First-principles data

Sr₂Pd₆B (Fm3̄m); r2SCAN; volume 17 Å³/atom
K₂MgTiS₄ (P2); r2SCAN; theoretical least direct gap 1.24 eV
antiperovskite Rb₃AuO; HSE06; volume 34 Å³/atom [experimental value: volume 33.29 Å³/atom (diffraction)]
MgAuAl (F4̄3m); PBE; magnetic moment 0.0 μB/atom
Ca3MgGe5O14 (P321); r2SCAN; formation energy -2.4 eV/atom
LaNbO₄ (I4₁/amd); r2SCAN; density 4.96 g/cm³; energy above competing phases 77 meV/atom; cohesive energy 6.97 eV/atom [experimental value: LaNbO4 (monoclinic, C2/c): density 5.906 g/cm³ (powder, X-ray density, XRD unit cell)]
LiYSe₂ (P3m1); an independent-particle absorption spectrum (r2SCAN+rVV10, shifted to HSE06's gap); electronic permittivity by independent particles 5.96; long-wave birefringence by independent particles 0.091; long-wave refractive index by independent particles 2.44; spread of the onset of absorption between polarisations 0.26 eV; theoretical height of the onset of absorption above the band gap 2.24 eV
Hg2HPO4 (C2); vdW-DF3-opt2; volume 15 Å³/atom
cubic K₂PdBr₆; r2SCAN; magnetic moment 0.0 μB/atom
Ra₃Sr (Pm3̄m); anisotropic Eliashberg theory in r2SCAN; superconducting temperature by anisotropic Eliashberg theory in r2SCAN 0.0 K
CdTlPbSb (P4/nmm); r2SCAN; magnetic moment 0.0 μB/atom
Cs2NaGaI6 (Fm-3m); r2SCAN+rVV10; magnetic moment 0.0 μB/atom
Cu₃NbTeSe₃ (R3m); r2SCAN; formation energy -0.5 eV/atom
PtTiS₄ (P3̄m1); HSE06; theoretical least direct gap 1.17 eV
Sr2AlNbO6 (Fm-3m); r2SCAN with independent particles and HSE06's gap, at long wavelengths; long-wave birefringence by independent particles 0.000; long-wave refractive index by independent particles 2.04
Pd5InGe (P4/mmm); r2SCAN; density 10.60 g/cm³; energy above competing phases -13 meV/atom; cohesive energy 4.35 eV/atom; states at Fermi level 0.27 per eV per atom